## SnSSe (P3m1)
PBE+D3(BJ) results
calculated bandgap energy: 0.7 eV
measured: SnSSe (alloy, P-3m1): band gap 1.59 eV (nanostructure, diffuse reflectance)

## Ge$_2$InSbTe$_5$ (Cm)
PBE0@PBE results
calculated bandgap energy: 1.2 eV